Calculated properties

With GGA-PBEsol, we obtain for MgCaSrH6 (space group #164) (2/2 superlattice) a computed bandgap energy of 2.10 eV.

With HISS, we obtain for a 2D slab of VSe2H (two monolayers in the same orientation, selenium above vanadium) a computed bandgap energy of 1.97 eV.

Calculations on Li2RbTlSe2 (space group #99) with CAM-B3LYP yield a computed bandgap energy of 4.58 eV.

With GGA-PBEsol, we obtain for ordered Ba0.5Sr0.5MgSi (space group #99) a computed bandgap energy of 0.00 eV.

With LDA, we obtain for IrCo4 (space group C2/m) a computed bandgap energy of 0.00 eV.

With GGA-PBEsol, we obtain for Cu (copper) (space group #191) a computed bandgap energy of 0.00 eV. When Cu (phase not stated) is measured, the band gap is 0 eV (a metal, no gap).

With HSE, we obtain for Pb2MgCaBa2 (space group #26) (1/1 superlattice) a computed bandgap energy of 0.36 eV.

With mTASK, we obtain for Cu3AsSe2S2 (space group #111) (2/2 superlattice) a computed bandgap energy of 0.00 eV.

Calculations on ordered PdPbSe0.5S0.5 (space group #7) (2/2 superlattice) with WC yield a computed bandgap energy of 0.00 eV.

Calculations on ordered Hf0.5Zr0.5Nb2N (space group #99) (1/1 superlattice) with HSE yield a computed bandgap energy of 0.00 eV.

Calculations on Sr2CuO3 (space group Immm) with HSE yield a computed bandgap energy of 0.00 eV. In the lab, it shows a band gap of 1.5 eV (single-chain cuprate).

Calculations on ordered Sr0.5Ca0.5Ir (space group #26) with GGA-PBEsol yield a computed bandgap energy of 0.00 eV.

Calculations on InAgAu4 (space group #65) with HSE yield a computed bandgap energy of 0.00 eV.

With PBEsol+DMFT, we obtain for Pt2NiCo (space group #47) (3/3 superlattice) a computed bandgap energy of 0.00 eV.

Calculations on CsSrSb (space group P4/nmm) with HSE yield a computed bandgap energy of 1.88 eV.

Calculations on CoPt2 (space group #139) with r²SCAN yield a computed bandgap energy of 0.00 eV.